* Y2RuPtC (P4/mmm): r2SCAN net spin moment 0.0 μ_B/atom
* Na3Pu2Cl8 (C2/m): r2SCAN+rVV10 net spin moment 0.8 μ_B/atom
* sternbergite (AgFe2S3): r2SCAN net spin moment 0.0 μ_B/atom
* AgNpTiS4 (Imma): r2SCAN net spin moment 0.6 μ_B/atom
* Rb2Pu2TiS6 (C2/m): r2SCAN+rVV10 net spin moment 0.9 μ_B/atom
* Zn4Mn5Te3O18 (C2/c): r2SCAN+U net spin moment 0.0 μ_B/atom
* NiPt (R-3m): r2SCAN net spin moment 0.6 μ_B/atom; vs observed: Ni0.5Pt0.5 (alloy, Fm-3m): saturation moment per atom 0.22 μB (average moment per atom)
* BaMn2Am2O7 (I4/mmm): r2SCAN+U net spin moment 0.0 μ_B/atom
* Ca3YMn3O3(BO3)4 (Pm): r2SCAN+U net spin moment 0.5 μ_B/atom
* K4La3PuO8 (R-3m): r2SCAN+U net spin moment 0.0 μ_B/atom
* Mg30FeCrO32 (Pmmm): r2SCAN+U net spin moment 0.0 μ_B/atom
* NiPt2B (Pnma): r2SCAN net spin moment 0.1 μ_B/atom
* Ba4Ru3O10 (Cmce): r2SCAN net spin moment 0.0 μ_B/atom
* NpO2(NO3)2·3H2O (P-1): r2SCAN+rVV10 net spin moment 0.1 μ_B/atom
* CeOs2B2 (Fddd): r2SCAN net spin moment 0.1 μ_B/atom
* Tl3AgMg2F9 (C2/m): r2SCAN net spin moment 0.0 μ_B/atom
* RbBiCuBr6 (P1): r2SCAN+rVV10 net spin moment 0.0 μ_B/atom
* Y3Mg2 (R-3c): r2SCAN net spin moment 0.2 μ_B/atom
* La2NSe (R3m): r2SCAN net spin moment 0.2 μ_B/atom
* Mo2Co5Rh (Amm2): r2SCAN net spin moment 0.0 μ_B/atom
* dhcp Y (P6_3/mmc): r2SCAN net spin moment 0.0 μ_B/atom
* CuZn2WO6 (P21/c): r2SCAN net spin moment 0.0 μ_B/atom
* NiSn3F9 (Cc): r2SCAN+U net spin moment 0.0 μ_B/atom
* Ti6VBi2 (P-62m): r2SCAN net spin moment 0.0 μ_B/atom